Calculated properties

With optB88-vdW, we obtain for a free-standing 2D crystal of CrTaSe<sub>4</sub> (uniaxial Δa/a<sub>0</sub> = +0.8%, with a the shortest lattice vector) a mean density of states in a window of roughly ±0.2 eV centred on E<sub>F</sub> of 0.353 states/eV per atom, a spin polarization near the Fermi level of 8.31 % and a largest atomic spin magnetic moment of 2.539 μ_B. Calculations on Hf<sub>3</sub>Si<sub>3</sub>N<sub>8</sub> (C2) with MACE-MPA-0 (machine-learned potential) yield a softest optical mode frequency at q = 0 (negative if unstable) of 79.57 cm⁻¹. Calculations on a sheet of WMoSe4 (+1% biaxial strain in its plane) with PBEsol yield a computed direct gap E<sub>g</sub>,dir of 1.486 eV. Calculations on CaPbF4 (R-3m) (-1% biaxial strain in the (0001) plane) with PBEsol yield a V/N of 15.1 Å3/atom. Calculations on Ba<sub>3</sub>Y<sub>2</sub>O<sub>5</sub>F<sub>2</sub> (I4/mmm) with LDA yield a V/N of 17.3 Å3/atom. Calculations on eta-Cu<sub>2</sub>In (at 2.5 GPa) with r2SCAN yield a volumetric strain of -1.948 %. Calculations on NaBiSn<sub>2</sub>O<sub>6</sub> (P4mm) (at 1.5 GPa) with GLLB-SC yield an average electron effective mass of 0.34 m0. With PBE, we obtain for MoAl<sub>2</sub> (P4/mmm) (-0.75% (001) biaxial strain) a mean density of states in a window of roughly ±0.2 eV centred on E<sub>F</sub> of 0.502 states/eV per atom, an average Fermi velocity of 4.277 10⁵ m/s, a strain-induced change in total energy of 1.360 meV atom⁻¹ and a mean biaxial stress (tension positive) of -1.476 GPa. Calculations on Ba<sub>2</sub>TiSnO<sub>6</sub> (Pmm2) with r2SCANh yield a computed direct gap E<sub>g</sub>,dir of 3.668 eV. Calculations on a free-standing 2D crystal of ordered NbSe<sub>1.5</sub>Te<sub>0.5</sub> (+3% equibiaxial in-plane strain) with rev-vdW-DF2 yield a mean density of states in a window of roughly ±0.2 eV centred on E<sub>F</sub> of 0.876 states/eV per atom. Calculations on TiRu<sub>2</sub>In (P4/mmm) with optB86b-vdW yield a computed E<sub>g</sub> of 0.00 eV. With EAM (force field), we obtain for Co2PtNi (Cmmm) a V/N of 11.8 Å3/atom. With HSE06@PBE, we obtain for ordered Hf<sub>0.25</sub>Zr<sub>0.75</sub>S<sub>2</sub> (I-42m) (at 1.5 GPa) a computed direct gap E<sub>g</sub>,dir of 2.129 eV. With PBE, we obtain for ordered Ta<sub>0.5</sub>Nb<sub>0.5</sub>O<sub>2</sub> (P-42<sub>1</sub>m) a V/N of 12.0 Å3/atom. Calculations on NbMoN<sub>2</sub> (P-3m1) (at the lattice parameters of WMoN<sub>2</sub>) with r2SCAN yield a mean density of states in a window of roughly ±0.2 eV centred on E<sub>F</sub> of 0.383 states/eV per atom and an average Fermi velocity of 6.281 10⁵ m/s. Calculations on ordered MgHf<sub>0.5</sub>Zr<sub>0.5</sub>O<sub>3</sub> (P4/mmm) with PBEsol (remark: without LO-TO splitting) yield a top zone-centre optical mode of 858 cm⁻¹. Calculations on NaCr<sub>3</sub>Ni<sub>2</sub>O<sub>8</sub> (Cm) with PBE+U yield a V/N of 11.1 Å3/atom. Calculations on Pb4CGe3 (Amm2) with PBE+D3(BJ) (remark: doubtful: it includes the strain energy of another functional's geometry) yield a formation energy from the elements of 0.69 eV/atom. Calculations on LiBS<sub>2</sub> (I-42d) with PET-OMat-S+D3(BJ) (machine-learned potential) yield a bulk modulus B of 75 GPa. With HSE06, we obtain for ScCu<sub>2</sub>InO<sub>4</sub> (P-3m1) (+1.5% (0001) biaxial strain) a computed E<sub>g</sub> of 2.05 eV. Calculations on B1 InP with r2SCAN yield a V/N of 20.7 Å3/atom. As measured, InP (F-43m) has a volume of 25.41 Å³/atom (diffraction). With PBE+D3(BJ), we obtain for PbTiBr<sub>6</sub> (R3) a V/N of 31.8 Å3/atom. With PET-MAD-S 1.6 (machine-learned potential), we obtain for PdNiGe2 (Pmn21) (-0.5% uniaxial strain along [100]) a V/N of 14.8 Å3/atom. Calculations on Sr<sub>5</sub>Co<sub>2</sub>MoO<sub>10</sub> (I4/mmm) with PBE+U yield a formation energy from the elements of -2.36 eV/atom.